{"formula": "Bi₆TaO₁₂", "sg": "R3̄", "xc": "r²SCAN", "volume [Å³ per atom]": 15}
{"formula": "CsPt₂Ge₂", "sg": "Imma", "xc": "r²SCAN", "volume [Å³ per atom]": 26}
{"formula": "Ti₂Ag₃C", "sg": "P3̄m1", "xc": "r²SCAN", "volume [Å³ per atom]": 15}
{"formula": "BaZr₄Tc₃Bi", "sg": "P4/nmm", "xc": "PBEsol", "volume [Å³ per atom]": 23}
{"formula": "YZn", "sg": "Cmcm", "lab value": "YZn (Pm-3m): volume = 22.56 Å³/atom (diffraction)", "xc": "r²SCAN", "volume [Å³ per atom]": 23}
{"formula": "SrCuIn", "sg": "Pnma", "xc": "r²SCAN", "volume [Å³ per atom]": 25}
{"formula": "ordered In₃AsSe₂.₅S₀.₅", "sg": "Pmm2", "xc": "r²SCAN+rVV10", "volume [Å³ per atom]": 29}
{"formula": "Ru₂Pt", "sg": "P3̄m1", "xc": "r²SCAN", "volume [Å³ per atom]": 14}